Experimentally, InP (cubic, F-43m) has a density of 4.79 g/cm³. When indium phosphide [P6₃/mmc, hexagonal] is calculated with DFT (PBE), the D_calc is 5.603 g/cm^3, the mean nearest-neighbor separation is 2.786 Å, the a-axis length is 3.884 Å, the cell parameter along the c axis is 6.616 Å and the minimum nearest-neighbour distance for In is 2.786 Å.
When NaCrO2 (R-3m) is measured, a = 2.972, c = 15.965 Å (O3-type layered, 300 K, hexagonal setting, synchrotron powder XRD). When O3-type sodium chromite is calculated with DFT (PBE), the D_calc is 4.217 g/cm^3, the mean nearest-neighbor separation is 2.119 Å, the a-axis length is 3.022 Å, the cell parameter along the c axis is 15.98 Å and the Cr-site bond length averaged over the 6 nearest neighbours is 2.031 Å.
We ran DFT (PBEsol) on LiAuO [Cmme, orthorhombic] and found that its D_calc is 8.426 g/cm^3, its mean nearest-neighbor separation is 1.892 Å, its a-axis length is 6.317 Å, its b is 6.596 Å, its cell parameter along the c axis is 4.160 Å and its Li-site bond length averaged over the 2 nearest neighbours is 1.833 Å.
We ran DFT (PBE) on PtCo₂NiSi₈ [R3m, rhombohedral] and found that its D_calc is 5.980 g/cm^3, its mean nearest-neighbor separation is 2.312 Å, its a-axis length is 3.858 Å, its cell parameter along the c axis is 38.54 Å and its Pt-site bond length averaged over the 8 nearest neighbours is 2.490 Å.
When NbMoN2 [Pmm2] is calculated with DFT (PBEsol), the D_calc is 8.775 g/cm^3, the mean nearest-neighbor separation is 2.188 Å, the a-axis length is 2.837 Å, the b is 2.889 Å, the cell parameter along the c axis is 5.006 Å and the Nb-site bond length averaged over the 6 nearest neighbours is 2.194 Å.
When YAlGe [I4₁md, tetragonal] is calculated with DFT (PBE), the D_calc is 4.947 g/cm^3, the mean nearest-neighbor separation is 2.666 Å, the a-axis length is 4.153 Å, the cell parameter along the c axis is 14.68 Å and the Y-site bond length averaged over the 12 nearest neighbours is 3.190 Å.
We ran DFT (PBEsol) on MnGa₆ [Cmcm, orthorhombic] and found that its D_calc is 7.260 g/cm^3, its mean nearest-neighbor separation is 2.504 Å, its a-axis length is 7.504 Å, its b is 6.467 Å, its cell parameter along the c axis is 8.923 Å and its Ga-site bond length averaged over the 11 nearest neighbours is 2.791 Å.
When Ni₂MnTl [Fm-3m, cubic] is calculated with DFT (PBE), the D_calc is 10.83 g/cm^3, the mean nearest-neighbor separation is 2.657 Å, the a-axis length is 6.136 Å and the Tl-site bond length averaged over the 8 nearest neighbours is 2.657 Å.
When V2CGe (P63/mmc) is measured, the density is 6.5 g/cm³ and a = 3, c = 12.25 Å (MAX phase). When V₂CGe MAX phase is calculated with DFT (r2SCAN), the D_calc is 6.590 g/cm^3, the mean nearest-neighbor separation is 2.178 Å, the a-axis length is 3.005 Å, the cell parameter along the c axis is 12.02 Å and the V-site bond length averaged over the 3 nearest neighbours is 2.038 Å.
We ran DFT (PBE) on BaCaRu2O6 [Imm2] and found that its D_calc is 6.307 g/cm^3, its mean nearest-neighbor separation is 2.101 Å, its a-axis length is 5.638 Å, its b is 7.882 Å, its cell parameter along the c axis is 5.634 Å and its Ca-site bond length averaged over the 12 nearest neighbours is 2.813 Å.
We ran DFT (r2SCAN) on Ca3HfTiO7 [I4mm] and found that its D_calc is 4.886 g/cm^3, its mean nearest-neighbor separation is 2.071 Å, its a-axis length is 3.972 Å, its cell parameter along the c axis is 19.76 Å and its d_avg (Ca site to first-shell neighbours) is 2.720 Å.
We ran DFT (PBEsol) on B₃PAsSb [Cm, monoclinic] and found that its D_calc is 5.105 g/cm^3, its mean nearest-neighbor separation is 2.022 Å, its a-axis length is 11.33 Å, its b is 3.411 Å, its cell parameter along the c axis is 4.843 Å and its conventional-cell β is 115.3 deg.